monoclinic BGaIn2Sb4 in Pm was studied in PET-OMat-S (machine-learned potential), where its energy of formation equals 0.2 eV per atom.

Ga3Al4PAs6 in Cm was studied in AM05 (remark: doubtful: it includes the strain energy of another functional's geometry), where its energy of formation equals -0.4 eV per atom.

Within PBE, monoclinic IrNiSi4Ti2 in Pm (remark: doubtful: it includes the strain energy of another functional's geometry) is found to have an energy of formation of -0.5 eV per atom.

orthorhombic AsBaIPb in Pmm2 was studied in rev-vdW-DF2, where its energy of formation equals -0.8 eV per atom.

BaPd2CSe in P4mm was studied in PBE (remark: doubtful: it includes the strain energy of another functional's geometry), where its energy of formation equals -0.2 eV per atom.

Al2AsSb in R3m was studied in SevenNet-l3i5 (machine-learned potential), where its energy of formation equals -0.3 eV per atom.

hexagonal chromium disilicide was studied in PBEsol, where its energy of formation equals -0.5 eV per atom. In experiments on CrSi2 (P6422), the formation enthalpy is -23.1 kcal/mol (298 K).

Within LDA, tetragonal NbO3Sr in P4/mbm (remark: doubtful: it includes the strain energy of another functional's geometry) is found to have an energy of formation of -3.2 eV per atom.

Within PBEsol, rhombohedral MoNbO6V2 in R3 (remark: doubtful) is found to have an energy of formation of -2.2 eV per atom.

trigonal Al3AsNSb in P3m1 was studied in PBEsol, where its energy of formation equals -0.2 eV per atom.

monoclinic AlGa4In3N8 in Pm was studied in PBE, where its energy of formation equals -0.3 eV per atom.

Within rev-vdW-DF2, trigonal AlBInN3 in P3m1 is found to have an energy of formation of -0.1 eV per atom.

tetragonal BaFe2O6Ti in P4/mmm was studied in PW91 (remark: doubtful: it includes the strain energy of another functional's geometry), where its energy of formation equals -1.8 eV per atom.

trigonal ordered Ga0.25Al0.75N in P3m1 was studied in vdW-DF-cx, where its energy of formation equals -1.5 eV per atom.

cubic GaHO2 in P2_13 was studied in r2SCAN, where its energy of formation equals -1.6 eV per atom. In experiments on GaHO2 (Pnma), the formation enthalpy is -705.1 kJ/mol (powder, from solubility measurements and heat-capacity entropy).

Within PBE, tetragonal Al3CuPd3Pt in P4mm is found to have an energy of formation of -0.7 eV per atom.